First-principles data

Within PBE+U, Ba2CrSi2O8 (Pba2) is found to have an a of 8.448 Å, a b of 8.685 Å and a c-axis lattice parameter of 5.295 Å.
SnGe7 (P3m1) was studied in GGA-PBE, where its a equals 4.147 Å, its c-axis lattice parameter equals 13.64 Å, its mass per unit volume equals 5.125 g/cm³ and its mean NN distance equals 2.522 Å.
Within LDA, trigonal C8NbSi7 (P3m1, trigonal) is found to have an a of 3.086 Å, a c-axis lattice parameter of 20.58 Å, a mass per unit volume of 3.772 g/cm³ and a mean NN distance of 1.891 Å.
Within PBE+D3(BJ), hexagonal MoS2Se2Ta (P-6m2, hexagonal) is found to have an a of 3.289 Å, a c-axis lattice parameter of 12.30 Å, a mass per unit volume of 7.188 g/cm³ and a mean NN distance of 2.496 Å.
trigonal Mn2NiO3 (P-3m1, trigonal) was studied in GGA-PBEsol, where its a equals 3.071 Å, its c-axis lattice parameter equals 7.190 Å, its mass per unit volume equals 6.122 g/cm³ and its mean NN distance equals 2.119 Å.
Within GGA-PBEsol, orthorhombic AlAs3Ga5P3 (Pmm2, orthorhombic) is found to have an a of 3.928 Å, a b of 3.928 Å, a c-axis lattice parameter of 16.63 Å, a mass per unit volume of 4.486 g/cm³, a mean NN distance of 2.398 Å and a shortest Ga–neighbor distance in the first coordination shell of 2.372 Å.
monoclinic As2Bi2Nb3Ta (Cm, monoclinic) was studied in GGA-PBEsol, where its a equals 12.40 Å, its b equals 3.588 Å, its c-axis lattice parameter equals 7.369 Å, its mass per unit volume equals 10.85 g/cm³, its mean NN distance equals 2.655 Å and its β angle of the conventional unit cell equals 106.4 degrees.
cubic As6Fe20Pd3 (Fm-3m, cubic) was studied in GGA-PBE, where its a equals 11.57 Å.
In experiments on HfO2 (phase not stated), the density is 10.2 g/cm³. polar orthorhombic HfO2 (Pca21, orthorhombic) was studied in GGA-PBEsol, where its a equals 5.228 Å, its b equals 5.017 Å, its c-axis lattice parameter equals 5.041 Å, its mass per unit volume equals 10.57 g/cm³, its mean NN distance equals 2.059 Å and its shortest O–neighbor distance in the first coordination shell equals 2.030 Å.
When B2Lu3Ni7 (P63/mmc) is measured, a = 5.015, c = 14.18 Å (298 K). hexagonal B2Lu3Ni7 (P63/mmc, hexagonal) was studied in GGA-PBE, where its a equals 4.997 Å and its c-axis lattice parameter equals 14.20 Å.
Experiment gives KMnP (P4/nmm) at ambient pressure a = 4.25 Å (295 K, neutron powder diffraction). tetragonal KMnP (P4/nmm, tetragonal) (at 2 GPa) was studied in GGA-PBE (remark: not the ground state), where its a equals 3.747 Å, its c-axis lattice parameter equals 9.855 Å, its mass per unit volume equals 3.001 g/cm³, its mean NN distance equals 2.585 Å, its shortest K–neighbor distance in the first coordination shell equals 3.207 Å and its longest center-to-vertex distance in the K coordination polyhedron equals 3.747 Å.
Within rev-vdW-DF2, Ge3Ga2Te6 (R3m) (-2% biaxial strain in the (0001) plane) is found to have an a of 4.026 Å, a c-axis lattice parameter of 63.19 Å, a mass per unit volume of 6.306 g/cm³, a mean NN distance of 2.795 Å, a shortest Te–neighbor distance in the first coordination shell of 2.775 Å and a longest center-to-vertex distance in the Te coordination polyhedron of 2.939 Å.
trigonal CrN3Ti2 (P-3m1, trigonal) (+4.5% uniaxial strain along [0001]) was studied in GGA-PBE, where its a equals 2.970 Å, its c-axis lattice parameter equals 7.504 Å, its mass per unit volume equals 5.498 g/cm³, its mean NN distance equals 2.112 Å, its shortest Ti–neighbor distance in the first coordination shell equals 2.130 Å and its longest center-to-vertex distance in the Ti coordination polyhedron equals 2.142 Å.
Within GGA-PBE, monoclinic N6Nb3TaTi2 (Cm, monoclinic) is found to have an a of 13.48 Å, a b of 3.079 Å, a c-axis lattice parameter of 6.192 Å, a mass per unit volume of 8.484 g/cm³, a mean NN distance of 2.146 Å and a β angle of the conventional unit cell of 103.1 degrees.
monoclinic GeN4Sn2 (P21/m, monoclinic) (-2% uniaxial strain along [001]) was studied in GGA-PBEsol, where its a equals 8.547 Å, its b equals 3.318 Å, its c-axis lattice parameter equals 8.434 Å, its mass per unit volume equals 5.771 g/cm³, its mean NN distance equals 1.920 Å and its shortest N–neighbor distance in the first coordination shell equals 1.827 Å.
Experimentally, GeNi (Pnma) has a = 5.381, b = 3.428, c = 5.811 Å (on the paper's own axes). Within GGA-PBE, orthorhombic GeNi (-1% biaxial strain in the (010) plane) is found to have an a of 5.339 Å, a b of 3.529 Å, a c-axis lattice parameter of 5.783 Å, a mass per unit volume of 8.005 g/cm³, a mean NN distance of 2.348 Å and a shortest Ni–neighbor distance in the first coordination shell of 2.348 Å.
rhombohedral GeSi9 (R3m, rhombohedral) (-3% biaxial strain in the (0001) plane) was studied in LDA, where its a equals 3.726 Å, its c-axis lattice parameter equals 47.68 Å, its mass per unit volume equals 2.828 g/cm³, its mean NN distance equals 2.307 Å, its shortest Si–neighbor distance in the first coordination shell equals 2.303 Å and its longest center-to-vertex distance in the Si coordination polyhedron equals 2.375 Å.
Within GGA-PBE, trigonal Cl2INa3 (P-3m1, trigonal) is found to have an a of 4.226 Å, a c-axis lattice parameter of 10.35 Å, a mass per unit volume of 2.767 g/cm³, a mean NN distance of 2.949 Å, a shortest Na–neighbor distance in the first coordination shell of 2.906 Å and a longest center-to-vertex distance in the Na coordination polyhedron of 3.167 Å.
Within GGA-PBE, orthorhombic B2CoFe (Pmn21, orthorhombic) (+1.5% biaxial strain in the (001) plane) is found to have an a of 3.036 Å, a b of 5.396 Å, a c-axis lattice parameter of 3.913 Å, a mass per unit volume of 7.067 g/cm³, a mean NN distance of 1.962 Å and a shortest B–neighbor distance in the first coordination shell of 1.823 Å.
Zr3NbTi4Si8 (Pmm2) (+1.6% biaxial strain in the (001) plane) was studied in GGA-PBE, where its a equals 3.798 Å, its b equals 7.763 Å, its c-axis lattice parameter equals 8.823 Å, its mass per unit volume equals 4.996 g/cm³, its mean NN distance equals 2.687 Å and its shortest Zr–neighbor distance in the first coordination shell equals 2.759 Å.
Within GGA-PBEsol, monoclinic CrMoSb4 (P2/m, monoclinic) (-1% biaxial strain in the (001) plane) is found to have an a of 6.013 Å, a b of 3.188 Å, a c-axis lattice parameter of 6.949 Å, a mass per unit volume of 7.917 g/cm³, a mean NN distance of 2.674 Å and a shortest Cr–neighbor distance in the first coordination shell of 2.663 Å.
Within GGA-PBEsol, orthorhombic Fe4Ni (Fmmm, orthorhombic) (-2% biaxial strain in the (001) plane) is found to have an a of 2.780 Å, a b of 3.825 Å, a c-axis lattice parameter of 19.88 Å, a mass per unit volume of 8.863 g/cm³, a mean NN distance of 2.364 Å and a shortest Ni–neighbor distance in the first coordination shell of 2.364 Å.
Within GGA-PBEsol, hexagonal Pt6Si6Ti (P6/mmm, hexagonal) (at 10 GPa) is found to have an a of 5.348 Å, a c-axis lattice parameter of 7.593 Å, a mass per unit volume of 12.25 g/cm³ and a mean NN distance of 2.453 Å.
As measured, unstrained CuO (C2/c) has a density of 6.45 g/cm³ (298 K). Within GGA-PBE, tetragonal CuO (P42/mmc, tetragonal) (-0.75% biaxial strain in the (001) plane) is found to have an a of 2.930 Å, a c-axis lattice parameter of 5.188 Å, a mass per unit volume of 5.930 g/cm³, a mean NN distance of 1.957 Å, a shortest Cu–neighbor distance in the first coordination shell of 1.957 Å and a longest center-to-vertex distance in the Cu coordination polyhedron of 1.957 Å.